Calculated properties

orthorhombic Zn6STe5 (C222)
functional: Stillinger-Weber (force field)
remark: without LO-TO splitting
highest zone-center phonon frequency: 407 cm⁻¹

cinnabar mercury telluride
functional: GGA-PBEsol
remark: without LO-TO splitting
highest zone-center phonon frequency: 165 cm⁻¹
experiment: HgTe (zinc blende, F-43m): highest zone-centre phonon 116 cm⁻¹ (film, 1.5 K, resonant Raman scattering)

stannite Cu2CdGeTe4
functional: r²SCAN-L
volume: 29.0 Å³ per atom

hexagonal Ti2CuPdGa2 (P-6m2)
functional: HSE
theoretical band gap: 0.00 eV

orthorhombic Ti4Ta4SiGe3 (Amm2), (100) plane strained biaxially by -2.4%
functional: GGA-PBEsol
volume: 16.0 Å³ per atom

tetragonal Sc2CuAg (P4/mmm)
functional: DFT-LDA
remark: doubtful
density of states within about 0.2 eV of the Fermi level: 0.782 states/eV per atom
mean Fermi velocity: 3.528 10⁵ m/s

tetragonal Sc2TiPtN (P4/mmm)
functional: GGA-PBEsol
remark: without LO-TO splitting
highest zone-center phonon frequency: 599 cm⁻¹

tetragonal LuInOSe2 (P4/nmm)
functional: GGA-PBEsol
volume: 20.2 Å³ per atom

trigonal Nb2Ru (P-3m1), at 6 GPa
functional: HSE
remark: without LO-TO splitting
highest zone-center phonon frequency: 266 cm⁻¹

tetragonal La2Ru4ZnSn3 (P-4m2)
functional: GGA-PBEsol
density of states within about 0.2 eV of the Fermi level: 0.504 states/eV per atom

tetragonal Ag2ZnIn (I-4m2)
functional: r²SCAN
resistivity at 300 K: 10.8 μΩ cm

trigonal LaYCu2Ga2 (P-3m1)
functional: GGA-PBEsol
formation energy: -0.49 eV per atom

tetragonal TiPtPdZn (I-4m2)
functional: revTPSS
remark: doubtful: it includes the strain energy of another functional's geometry
formation energy: -0.75 eV per atom

tetragonal TiTa2Mo (P4/mmm)
functional: LDA (VWN)+SOC
density of states within about 0.2 eV of the Fermi level: 1.335 states/eV per atom
mean Fermi velocity: 3.826 10⁵ m/s

Lu2Ga (I4/mmm)
functional: HSE
bulk modulus: 60 GPa

tetragonal La2PdCu (P4/mmm)
functional: r²SCAN
lowest optical phonon at the zone centre (negative if imaginary): 47.54 cm⁻¹

ZnGa2STe2Se (P1), +1.6% biaxial strain in the (100) plane
functional: r²SCAN
static dielectric constant: 10.8

CsRbSe (P42/mmc)
functional: HSE
theoretical smallest direct gap: 2.592 eV
hole mass (harmonic mean over directions): 1.978 m_e

trigonal SrMg2S3 (P-3m1)
functional: GGA-PBEsol
static dielectric constant: 14.8

Rb2TlI3 (Immm), +0.75% biaxial strain in the (001) plane
functional: DFT-LDA
lowest optical phonon at the zone centre (negative if imaginary): 22.52 cm⁻¹

hexagonal zinc telluride (P63mc), (11-20) plane strained biaxially by +3%
functional: r²SCAN
energy relative to the unstrained cell: 15.13 meV/atom
mean in-plane stress, positive in tension: 2.756 GPa

triclinic KAgCdSeS (P-1)
functional: GGA-PBEsol
hole mass (harmonic mean over directions): 0.860 m_e
shear modulus (Hill average): 7.42 GPa
Young's modulus (Hill average): 19.83 GPa
highest zone-centre vibration of the computed cell: 344.4 cm⁻¹
Poisson's ratio (Hill average): 0.336
longitudinal speed of sound in a polycrystal: 2.552 km/s

cubic Sc3GaO (Pm-3m)
functional: r²SCAN
lattice constant a: 4.336 Å
density: 4.492 g/cm³
mean distance to the nearest neighbour: 2.348 Å
shortest distance from Ga to another atom: 3.066 Å

monoclinic AgHgPTe4 (Pc)
functional: DFT-LDA
theoretical band gap: 0.35 eV

tetragonal W3Ge (P4/mmm), fixed V3Ge cell
functional: r²SCAN+SOC
theoretical band gap: 0.00 eV

orthorhombic Sr3ZnO4 (Cmmm)
functional: HSE
theoretical smallest direct gap: 3.462 eV

Li4BaP2 (R-3m)
functional: SevenNet-0+D3(BJ) (machine-learned potential)
remark: without LO-TO splitting
highest zone-center phonon frequency: 391 cm⁻¹

orthorhombic HgMgSe2 (Pmc21)
functional: HSE
lattice constant a: 4.308 Å
lattice constant b: 7.390 Å
lattice constant c: 7.005 Å
density: 5.701 g/cm³
mean distance to the nearest neighbour: 2.603 Å
shortest distance from Hg to its first shell of neighbours: 2.671 Å

tetragonal MgCuPd2 (P4/mmm)
functional: r²SCAN
formation energy: -0.47 eV per atom

orthorhombic NaAgTe (Cmme)
functional: GGA-PBEsol
remark: without LO-TO splitting
highest zone-center phonon frequency: 206 cm⁻¹

MgMnSn (P4/nmm)
functional: PBEsol+DMFT
largest lasting moment of a d shell in the paramagnet: 4.290 μB
largest instantaneous moment of a d shell: 4.377 μB

tetragonal Pb5S2Se3 (I4/mmm)
functional: CAM-B3LYP+SOC
volume: 28.9 Å³ per atom